Calculated properties

With B3LYP, we obtain for Tl3Al3P3SbAs2 [P31m] (at 8 GPa) a computed smallest valence-to-conduction band gap at the same k-point of 1.565 eV. Calculations on Ru₂Mn₂O₇ [Fd3̄m, no. 227] with DFT-r2SCAN yield a magnetization M of 1.26 μB per atom. Experiment gives unstrained LaCl3 (P63/m) a highest zone-centre phonon of 217 cm⁻¹ (Raman scattering). Calculations on hexagonal lanthanum(III) chloride [P6₃/m, no. 176] (-1.6% equibiaxial strain in (0001)) with DFT-PBE (remark: without LO-TO splitting) yield a maximum zone-center phonon frequency (no LO-TO splitting) of 246 cm-1. With rVV10, we obtain for YScAl2N4 [R-3m] (remark: doubtful: it includes the strain energy of another functional's geometry) an E_form of -1.44 eV/atom. Calculations on a sheet of C (+3% biaxial strain in its plane) with DFT-PBEsol yield an energy difference ΔE with respect to the unstrained lattice of 57.28 meV per atom and an average in-plane stress (tensile positive) of 10.98 N/m. With DFT-PBEsol, we obtain for SnCd₂Pb₂Te₅ [R3m, no. 160] (+1.5% equibiaxial strain in (0001)) a volume of 30.6 A^3/atom. With DFT-r2SCAN, we obtain for V₃B₂ [P4/mbm, no. 127] (shear strain of +1.5% between the [001] and [100] directions) an average nearest-neighbor distance of 2.077 Å, a shortest center-to-vertex distance in the B coordination polyhedron of 1.787 Å and a maximum distance from B to its first-shell neighbors of 1.787 Å. With rVV10, we obtain for B₃N₂P [P6₃/mmc, no. 194] (remark: doubtful) a Hill shear modulus of 49.33 GPa, an aggregate Young's modulus Y (VRH) of 126.6 GPa, an elastic stiffness c11 of 516.7 GPa, an elastic stiffness c12 of 204.8 GPa, an elastic stiffness c13 of -0.56 GPa and an elastic stiffness c33 of 33.52 GPa. With DFT-PBEsol, we obtain for HfCuF₆ [P1̄, no. 2] a DOS within ~0.2 eV of E_F of 0.819 states/eV per atom. Calculations on CdPd₂La₂ [P4/mbm, no. 127] with PBE+SOC yield a computed bandgap energy of 0.00 eV. Calculations on VLiOS [P3m1, no. 156] with DFT (LDA) yield an average electron speed at the Fermi level of 2.488 10⁵ m/s. Calculations on ordered GaTe₀.₂₅Se₀.₇₅ [P3m1, no. 156] (+0.5% strain applied along the [0001] axis) with PBE+D3(BJ) yield a directionally averaged hole effective mass (harmonic mean) of 0.157 m0.